Volume: theory against experiment

NdGa2 (P6/mmm): calculated: DFT-r2SCAN 22.46 Å³/atom | expt.: 22.55 Å³/atom (diffraction); 22.69 Å³/atom (diffraction)
rock-salt YAs: calculated: DFT-HSE06 24.53 Å³/atom; DFT-r2SCAN 24.7 Å³/atom; DFT-PBEsol 23.75 Å³/atom | expt.: 24.21 Å³/atom (diffraction)
bunsenite (NiO): calculated: DFT-PBEsol 8.681 Å³/atom; PBE0 9.09 Å³/atom; DFT-HSE06 9.1 Å³/atom | expt.: 9.11 Å³/atom (diffraction); 9.08 Å³/atom (diffraction); 9.12 Å³/atom (diffraction)
CsDySiS4 (P212121): calculated: r2SCAN+rVV10 26.29 Å³/atom; DFT-r2SCAN 27.13 Å³/atom | expt.: 26.71 Å³/atom (diffraction)
Na4Mg(SCN)6 (P-31c): calculated: DFT-r2SCAN 19.31 Å³/atom | expt.: 19.66 Å³/atom (diffraction)
Er3CrS6 (Pnnm): calculated: DFT-r2SCAN 19.5 Å³/atom | expt.: 19.48 Å³/atom (293 K, diffraction)
KBi(NO3)Cl3 (P21/c): calculated: DFT-r2SCAN 20.67 Å³/atom | expt.: 20.47 Å³/atom (diffraction)
C2H9N2O5PTi (P21/c): calculated: r2SCAN+U+rVV10 8.1 Å³/atom | expt.: 8.30 Å³/atom (150 K, diffraction); 8.28 Å³/atom (293 K, diffraction)
Cu7PSe6 (Pna21): calculated: DFT-r2SCAN 18.41 Å³/atom | expt.: 18.37 Å³/atom (diffraction)
C2H2K2N8O5 (Pnna): calculated: r2SCAN+rVV10 11.83 Å³/atom | expt.: 12.18 Å³/atom (153 K, diffraction)
CsYbSe2 (P63/mmc): calculated: DFT-HSE06 31.28 Å³/atom; DFT-r2SCAN 31.33 Å³/atom; DFT-PBEsol 30.16 Å³/atom | expt.: 30.84 Å³/atom (153 K, diffraction)
C10H8N4O2 (P-1): calculated: r2SCAN+rVV10 9.78 Å³/atom | expt.: 10.26 Å³/atom (293 K, diffraction)